Simulation summary

Formula & Symmetry & Case & measured & Theory & Remark & Result \\
\hline
triclinic AgI₃O₉Pd & P1̄, triclinic & using the r²SCAN-relaxed structure & - & DD-RSH-CAM with spin-orbit coupling & - & calculated energy band gap 4.91 eV \\
MnWO4 & P2/c & - & - & HSEsol & - & frequency of the highest optical mode at Γ with LO–TO splitting 917 1/cm \\
cubic perovskite cesium calcium chloride & - & based on the r²SCAN-rVV10 crystal structure & - & an optimally tuned hybrid with spin-orbit coupling & - & calculated energy band gap 9.03 eV \\
cubic TbN (terbium nitride) & Fm3̄m, cubic & - & bulk modulus 176 GPa (high-pressure X-ray powder diffraction to 43 GPa) & PBE0 & - & bulk modulus B_0 171 GPa \\
alpha-niobium dioxide & I4₁/a, tetragonal & - & formation enthalpy -796.2 kJ/mol, or -2.751 eV/atom (298 K) & r²SCAN & - & heat of formation -2.79 eV/atom \\
defect chalcopyrite HgGa2Se4 & I-4 & - & a = 5.693, c = 10.826 Å (X-ray diffraction) & GGA-PBEsol & - & lattice parameter along the a axis 5.724 angstrom; lattice parameter c 10.810 angstrom \\
zinc-blende copper(I) chloride & - & - & shear modulus 8.9 GPa, Young's modulus 24.8 GPa, Poisson's ratio 0.396 (zincblende, Hill average from single-crystal stiffnesses, ultrasonic pulse), C11 45.4 GPa (cubic, single crystal, 298 K), C12 36.3 GPa (single crystal, 300 K) & MS2 & - & shear modulus (isotropic average) 8.01 GPa; isotropic Young's modulus 22.9 GPa; Poisson's ratio of a randomly oriented polycrystal 0.430; second-order elastic constant C11 61.2 GPa; second-order elastic constant C12 51.2 GPa; second-order elastic constant C13 51.2 GPa \\
hexagonal Be (beryllium) & P6₃/mmc, hexagonal & - & a = 2.29 Å (hexagonal) & GGA-PBEsol & - & lattice parameter along the a axis 2.254 angstrom; lattice parameter c 3.560 angstrom \\
Li2GeO3 & Cmc21 & - & - & vdW-DF-cx & - & second-order elastic constant C33 124 GPa; second-order elastic constant C44 50.8 GPa; second-order elastic constant C66 34.5 GPa \\
B20 iron monosilicide & - & - & C44 125.2 GPa (single crystal, 300 K) & rev-vdW-DF2 & - & second-order elastic constant C33 386 GPa; second-order elastic constant C44 157 GPa; second-order elastic constant C66 157 GPa \\
orthorhombic InI (indium(I) iodide) & Cmcm, orthorhombic & - & formation enthalpy -116.3 kJ/mol (298 K) & r2SCAN+D4 & - & heat of formation -0.54 eV/atom \\
tetragonal bismuth oxychloride & - & based on the r²SCAN-rVV10 crystal structure & smallest direct gap 3.5 eV (298 K, optical absorption) & G0W0 from HSE06 & - & calculated E_g^dir 4.65 eV \\
Be2C & Fm-3m & - & - & LAK & - & second-order elastic constant C33 614 GPa; second-order elastic constant C44 222 GPa; second-order elastic constant C66 222 GPa \\
Tl2Hg3Te4 & C2/c & - & optical gap 0.9 eV (at an unstated temperature) & revPBE & it relaxed far from the starting structure & calculated energy band gap 1.60 eV \\
tetragonal Ag₂Sc & I4/mmm, tetragonal & - & - & MACE-MPA-0 (a learned potential that was trained on PBE), at its own relaxed structure and not DFT's & - & volume per atom 19.2 Å³ per atom \\
monoclinic In₂Li₂Se₆Si & Cc, monoclinic & - & a = 12.621, b = 7.379, c = 12.58 Å (single crystal, 296 K, single-crystal diffraction, on the paper's own axes) & r2SCANh & - & lattice parameter along the a axis 12.742 angstrom; b-axis lattice constant 7.447 angstrom; lattice parameter c 12.683 angstrom; crystallographic angle β 109.69 deg \\
chalcopyrite zinc germanium phosphide & I4̄2d, tetragonal & - & bulk modulus 79 GPa (energy-dispersive x-ray diffraction in a diamond anvil cell) & BEEF-vdW, under hydrostatic pressure & - & bulk modulus B_0 72 GPa \\
cubic Cu₃N (copper nitride) & Pm3̄m, cubic & - & Cu3N (Pm-3m): smallest direct gap 2.22 eV (film, deposited at N2 flow ratio 0.7, 5.0 Pa, Tauc plot) & revPBE & - & calculated E_g^dir 0.82 eV \\
tetragonal Ru₂Si₂U & I4/mmm, tetragonal & - & - & r2SCAN+D3 & - & magnetization M 0.46 μB per atom \\
orthorhombic CaCl2 & Pnnm & - & formation enthalpy -190 kcal/mol & r2SCANh & - & heat of formation -2.76 eV/atom \\
orthorhombic IrSe₂ (iridium diselenide) & Pnma, orthorhombic & - & - & HSEsol & - & heat of formation -0.54 eV/atom \\
L12 Rh₃Ti & - & - & Debye temperature 526 K (calorimetric) & vdW-DF3-opt2 & - & v_L 6.36 km/s; transverse sound velocity v_t 3.59 km/s; Debye temperature T_D 489 K \\
CaTi2O4-type magnesium chromite & - & - & MgCr2O4 (picrochromite, Fd-3m): formation enthalpy -1783.6 kJ/mol, or -2.6408 eV/atom (298.15 K) & r²SCAN & - & heat of formation -2.54 eV/atom \\
Heusler AlMn₂V & Fm3̄m, cubic & - & - & PET-OMATPES (a learned potential that was trained on r2SCAN), at its own relaxed structure and not DFT's & - & volume per atom 13.9 Å³ per atom \\